Compound; Symmetry; Case; Functional; Remark; Result; expt.
LaAu2ZnSn; P4/nmm; -; MACE-MPA-0 (machine-learned potential); "doubtful: it relaxed to a cell whose proportions differ from the given one's by over 8%; without LO-TO splitting"; top zone-centre optical mode 188 1/cm; -
VCdBr4; C2/m; FM configuration; PBEsol+U; -; net magnetization 0.5 μB/atom; -
ordered Zr0.5Ti0.5FeIrGa; P-4m2; -; optB86b-vdW; -; density of electronic states g(E) within roughly 0.2 eV on either side of the Fermi level 0.192 states/eV per atom; -
TiVMo2O6; R3; +1% uniaxial strain along [0001]; r2SCAN; doubtful; net magnetization 0.3 μB/atom; -
SnGeS3; -; two-dimensional (2D) nanosheet, in-plane εxx = εyy = +3%; PET-OMat-S (machine-learned potential); -; "elastic strain energy 5.855 meV atom⁻¹; mean in-plane 2D stress (positive = tensile) 0.790 N/m"; -
MgZn5S6; C222; -; M05; -; "computed Eg^dir 4.461 eV; median energy of optical excitations 8.598 eV"; -
GaAl2B2P5; R3m; -; PBEsol; -; "directionally averaged hole effective mass (harmonic mean) 0.354 m_0; median energy of optical excitations 4.820 eV"; -
ScS4; P4/mcc; -; MACE-MPA-0 (machine-learned potential); -; "elastic stiffness coefficient c44 9.99 GPa; Hill-averaged Poisson ratio 0.306; longitudinal wave speed cL in a polycrystal 4.930 km/s; transverse wave speed cT in a polycrystalline solid 2.606 km/s; Debye temperature ΘD from the average sound velocity 312.8 K"; -
double perovskite Ba2LuRuO6; -; input cell with Fm-3m symmetry; r2SCAN; -; net magnetization 0.3 μB/atom; -
TiWNbC3; P3m1; -; MS2; -; density of electronic states g(E) within roughly 0.2 eV on either side of the Fermi level 0.357 states/eV per atom; -
Cs2PbBr4; C2/m; -; r2SCAN; -; computed energy band gap 3.3 eV; -
C6H12N2O4; P-1; under an applied pressure of 2 GPa; HSE06+D3; -; computed Eg^dir 4.856 eV; -
CdLa2MnO6; R-3; -; PBEsol; -; "ρ_calc 7.088 g/cc; nearest-neighbor distance averaged over all atoms 2.023 Å; length of lattice vector a 5.755 Å; unit cell dimension c 13.26 Å; average nearest-neighbor distance at the 6-coordinate Cd site 2.237 Å"; -
UIr; P21/c; -; PBEsol; -; net magnetization 0.6 μB/atom; saturation moment per atom = 0.25 μB (2 K, magnetisation along the easy axis)
ordered Ge1.5Si1.5N4; R3; uniaxial strain ε = +1.5% along [0001]; GW (G0W0 from r2SCAN); -; computed Eg^dir 5.138 eV; -
ordered Cd0.25Hg0.75S; R3m; -; PBE0; -; computed Eg^dir 1.212 eV; -
CrMn2Ir; Fm-3m; -; MS-PBEl; doubtful; E_f -0.3 eV/atom; -
MnFeCo2Ni4; Pmm2; -; optPBE-vdW; -; "density of electronic states g(E) within roughly 0.2 eV on either side of the Fermi level 0.941 states/eV per atom; spin polarization near the Fermi level -28.35 %; largest local spin magnetic moment μ_spin 3.171 Bohr magnetons"; -
Co2Sb3; R-3c; -; OFR2; -; computed energy band gap 0.0 eV; -
Ti2NbAl; P4/mmm; -; mBEEF; -; E_f -0.2 eV/atom; -
CrRhGa; P3m1; -; LDA; doubtful; "density of electronic states g(E) within roughly 0.2 eV on either side of the Fermi level 0.739 states/eV per atom; spin polarization near the Fermi level 64.05 %; largest local spin magnetic moment μ_spin 2.567 Bohr magnetons"; -
Cs2UO2I4; C2/m; -; BEEF-vdW; -; Debye temperature ΘD from the average sound velocity 66.54 K; -
Hf4FeIr3; I4/mmm; -; PBEsol; -; "density of electronic states g(E) within roughly 0.2 eV on either side of the Fermi level 0.708 states/eV per atom; spin polarization near the Fermi level 8.29 %; elastic stiffness coefficient c11 263.6 GPa; elastic stiffness coefficient c12 127.7 GPa; elastic stiffness coefficient c13 200.0 GPa; elastic stiffness coefficient c33 205.2 GPa"; -
Al2Ga2N3As; P3m1; -; vdW-DF-cx; doubtful: it includes the strain energy of another functional's geometry; E_f -0.7 eV/atom; -